Calculated properties

LaIn3 in Pm-3m | GGA-PBEsol | density of states within about 0.2 eV of the Fermi level: 0.495 states/eV per atom | Drude plasma energy (mean over directions): 5.825 eV | resistivity times mean free path, ρλ (mean over directions): 11.81 10⁻¹⁶ Ω m²
B1 SrS, +1.2% uniaxial deformation along [111] | optB88-vdW | mean electron mass: 0.45 electron masses
CdZrO3 in R-3 | PET-OMAD-S (machine-learned potential) (remark: without LO-TO splitting) | top optical phonon: 619 cm⁻¹
L12 Ni3Ge | GGA-PBE (remark: doubtful) | density of states within about 0.2 eV of the Fermi level: 0.497 states/eV per atom
LiBGeO4 in I-4, (001) plane strained biaxially by -0.8% | HSE06@PBE | calculated band gap: 6.7 eV
SrMgGe in P-6m2 | GGA-PBEsol | lowest optical phonon at the zone centre (negative if imaginary): 62.24 cm⁻¹
CdAl2O4 in Fd-3m, keeping the ZnAl2O4 lattice | revPBE+D3(BJ) | calculated band gap: 3.5 eV
ordered Ta0.5Nb0.5C in P-6m2 | rSCAN | density of states within about 0.2 eV of the Fermi level: 0.422 states/eV per atom | mean Fermi velocity: 6.270 10⁵ m/s
SrZn2As2 in P-3m1 | DFT-LDA | energy of formation: -0.7 eV per atom
β1-Ni3Si, at a pressure of 6 GPa | GGA-PBEsol (remark: doubtful) | resistivity at 300 K: 33 μΩ cm [experimental value: Ni3Si (Pm-3m) at ambient pressure: resistivity = 90 μΩ cm (295 K, upper end of the range 80–90 quoted in a review's table)]
TiSiC2 in P-4m2, (110) biaxial strain, ε_∥ = -3%, ε_⊥ = 0 | MACE-MPA-0 (machine-learned potential) | energy relative to the unstrained cell: 26.68 meV/atom | mean in-plane stress, positive in tension: -12.98 GPa
NbHfCN in P4/mmm | r2SCAN meta-GGA (remark: without LO-TO splitting) | top optical phonon: 576 cm⁻¹